Computed values

formula, symmetry, experimental value, theory, ρ(300 K) [micro-ohm cm]
BaPtSn3, I4mm, -, PBEsol with spin–orbit coupling, 23.0
CaPd4Si2, P42/mnm, -, r2SCAN, 22.0
Pr3Ni4Ge4, Immm, -, r2SCAN, 55.0
Ta2V3Si, P63/mmc, -, PBEsol with spin–orbit coupling, 67.0
Zr3TiN4, R-3m, -, r2SCAN, 21.0
Ni3In2Sn, P6/mmm, -, PBEsol with spin–orbit coupling, 9.8
WAlB MAB phase, -, -, PBEsol with spin–orbit coupling, 24.0
YNi2B2C, I4/mmm, "resistivity = 50 μΩ cm (polycrystal, 300 K, four-probe)", r2SCAN, 34.0
cubic Laves phase ScFe2, -, -, PBEsol, 21.0
ScMo2AlC2 MAX phase, -, -, r2SCAN, 83.0
Mg2IrAg2, I4/mmm, -, r2SCAN, 6.3
CuGeAsTe, R3m, -, PBEsol with spin–orbit coupling, 53.0
Mn3Al5, I4/mmm, -, PBEsol, 22.0
GdRu2Si2, I4/mmm, -, PBEsol, 16.0
Y3Rh2AgIn3, P-62m, -, r2SCAN, 33.0
TiAl3-type TaPd3, -, -, r2SCAN, 9.8
Mg4AuIn2, I4/mmm, -, r2SCAN, 7.8
HfNi2Si2, I4/mmm, -, r2SCAN, 12.0
RhGa4Al, I4/mcm, -, r2SCAN, 57.0
SrAuAl6, P4/mmm, -, r2SCAN, 15.0
Mg2Rh4AlGe, P4/mmm, -, r2SCAN, 3.8
YNi2P2, I4/mmm, -, r2SCAN, 18.0
Zr2Al3, Fdd2, -, r2SCAN, 36.0
Y4Rh9Ge5, R-3m, -, r2SCAN, 49.0
Ti2InN, P63/mmc, -, r2SCAN, 34.0
YRh2B2C, I4/mmm, -, r2SCAN, 18.0
YPt5Sb, P4/mmm, -, PBEsol with spin–orbit coupling, 21.0
Sc5AsS4, Immm, -, r2SCAN, 32.0
DyZn2, Imma, -, r2SCAN, 33.0
Zr4Rh7Ge6, Im-3m, -, r2SCAN, 96.0
BaPdSb2, Cmcm, -, PBEsol with spin–orbit coupling, 39.0
L12 LuGa3, -, "resistivity = 11.2 μΩ cm (AuCu3 type, single crystal, 300 K, four-probe dc)", r2SCAN, 13.0